BaZrN2 (space group I-42d) by hybrid DFT (HSE06) -> calculated direct band gap 3.155 eV; vs observed: BaZrN2 (P4/nmm): smallest direct gap = 1.99 eV (298 K, diffuse reflectance)
KAg₂RhF₆ (space group R-3), fixed RbAg₂RhF₆ cell by DFT-PBEsol -> static k value 7.4